Simulation summary

PtNiTe2 (space group R3m); MACE-MPA-0 (machine-learned potential); G_H: 10.50 GPa; Hill-averaged Young's modulus: 29.03 GPa; C11: 86.55 GPa; C12: 62.09 GPa; C13: 28.13 GPa; C33: 33.93 GPa
WSeTe (space group P-6m2), Mo substituting for W (next to 6 Te), 1 in 8; PBE; calculated maximum bandgap in the neighbourhood of the Fermi energy: 0.623 eV; calculated HOMO-LUMO energy gap ΔE_HL: 0.623 eV
HfZr3O8 (space group Amm2), neutral O vacancy (site 4 of 6), 24-atom cell, from the pure elements; PBE (remark: doubtful: it includes the strain energy of another functional's geometry); formation enthalpy: 5.95 eV
Pb2CGe (space group P63mc, #186); PBE; electronic density of states near the Fermi level (within about 0.2 eV): 0.406 states/eV per atom
CdSiNSb (space group P3m1, #156), (11-20) facet, 5.9-Å-thick slab; LDA; EA: 4.27 eV
YAl4N5 (space group C2/m, #12), (100) facet, 8.7-Å-thick slab; PBEsol; γ_surf: 2.50 J/m2
Fe2CoMn (space group P4/mmm, #123), (110) facet, 3.9-Å-thick slab; PBE (remark: doubtful: it includes the strain energy of another functional's geometry); γ_surf: 2.49 J/m2
CuPt-ordered GaAlAs2 (space group R3m), In substituting for Ga, 1 in 7; PBEsol; calculated maximum bandgap in the neighbourhood of the Fermi energy: 0.592 eV; calculated HOMO-LUMO energy gap ΔE_HL: 0.592 eV
WTe2, scandium substitutional on tungsten (ScW) in a sheet, 1 out of 12; LDA (remark: doubtful); total magnetic moment per cell: 0.392 μB; maximum site-projected spin moment: 0.028 μB
ordered Sn0.5Ge0.5O2 (space group P21/c, #14), (010) facet, 4.7-Å-thick slab; PBE0@PBE; EA: 5.71 eV
SnSi5 (space group Imm2), Al substituting for Si (next to 4 Si), 20% Al; r2SCAN; a: 3.769 Å; b-axis lattice constant: 12.30 Å; c lattice constant: 5.981 Å; average distance from the dopant site to its 4 nearest neighbors: 2.485 Å; relative change in volume per atom: 4.115 %
Al2CTe (space group R3m, #160); PBE; formation energy: 0.03 eV atom⁻¹
ordered SnS1.5Se0.5 (space group Cm, #8), sheet, 3 ML; r2SCAN+D3(BJ)-ATM (remark: doubtful); EA: 5.11 eV
dyscrasite (Ag3Sb) (space group Pmm2, #25); WC; electronic density of states near the Fermi level (within about 0.4 eV): 0.304 states/eV per atom
rock-salt AlAs (space group Fm-3m), neutral Al vacancy, 54-atom cell, Al-rich; PBEsol (remark: doubtful); formation enthalpy: 1.58 eV
ordered Sb2Se1.5Te1.5 (space group Pm, #6); r2SCAN+D3(BJ); atomic volume: 29.9 Å³/atom
CuZnO2 (space group Pmma, #51), (110) facet, 6.0-Å-thick slab; r2SCAN+D3(BJ)-ATM; work function: 4.44 eV
PbSi5C6 (space group Cm, #8); PBEsol; a: 16.60 Å; b-axis lattice constant: 3.179 Å; c lattice constant: 5.523 Å
TiNbC2 (space group R-3m, #166), boron substitutional on carbon (BC), x_B = 12.5%; r2SCAN; electronic density of states near the Fermi level (within about 0.4 eV): 0.289 states/eV per atom
V2NbTe6 (space group C2/m, #12), neutral vanadium vacancy (Vac_V), 27-atom supercell; PBEsol; electronic density of states near the Fermi level (within about 0.4 eV): 0.658 states/eV per atom
ordered PbTe0.75S0.25 (space group Pm-3m, #221); PBEsol; atomic volume: 32.2 Å³/atom
Cs2Mn3S4 (space group Ibam, #72); PBEsol (remark: not the ground state); a: 5.987 Å; b-axis lattice constant: 11.45 Å; c lattice constant: 13.80 Å; vs measured: a = 5.94, b = 11.49, c = 14.169 Å (diffraction, on the paper's own axes)
HfSi, (10-10) film, around 13 angstroms thick, outermost silicon swapped out for platinum; PBE; average nearest-neighbor distance ⟨d_NN⟩: 2.683 Å; vertical distance between the top and bottom atoms: 12.07 Å; nearest-neighbour separation between a substitutional atom and the host film: 2.763 Å
ordered Ta2Se0.5S0.5 (space group P4mm, #99); PBEsol; atomic volume: 17.4 Å³/atom
sphalerite-type CdSe, (110) facet, 8.6-Å-thick slab; PBEsol; EA: 4.36 eV; vs measured: CdSe (hexagonal, P63mc): electron affinity = 4.95 eV
Na4TaSb3O12 (space group P-1, #2); r2SCAN; mixing enthalpy with respect to Pnma NaTaO3 and Pnma NaSbO3: -7.155 meV/atom
Zn4SSeTe2 (space group Cm, #8), (010) facet, 10.4-Å-thick slab; PBE; average nearest-neighbor distance ⟨d_NN⟩: 2.436 Å; height difference between the highest and lowest nuclei in the film: 8.992 Å; smallest interatomic separation: 2.285 Å
B2NAs (space group Cm); PBE; electronic density of states near the Fermi level (within about 0.2 eV): 0.203 states/eV per atom; average Fermi velocity: 4.962 10⁵ m/s
BiSb5Te9 (space group Cm, #8), sheet, 1L nanosheet; r2SCAN+D3(BJ); calculated direct gap E_g,dir: 1.037 eV
ordered GaP0.5Sb0.5 (space group P3m1, #156), (11-20) facet, 4.1-Å-thick slab; r2SCAN; γ_surf: 0.42 J/m2
Cu2Bi2Al2S3Cl8 (space group P63/m, #176); HSE06; calculated direct gap E_g,dir: 2.215 eV
CoS2 (space group Pa-3), Se substituting for S, 12.5% Se; optB88-vdW (remark: doubtful); total magnetic moment per cell: 2.947 μB